Calculated properties

WPO4F [C2/c], evaluated at temperature T = 300 K
functional: r2SCAN+U
lattice thermal conductivity κ_L in the a direction: 3.8 W/(m K)
κ_lat (b axis): 2.9 W/(m K)
κ_lat (c axis): 3.9 W/(m K)

HfTe5 [Cmcm], at 300 K
functional: r2SCAN+rVV10
lattice thermal conductivity κ_L in the a direction: 4.1 W/(m K)
κ_lat (b axis): 0.70 W/(m K)
κ_lat (c axis): 1.9 W/(m K)
experimental value: thermal conductivity = 0.41 W/(m K) (single crystal, along b, 295 K, time-domain thermoreflectance)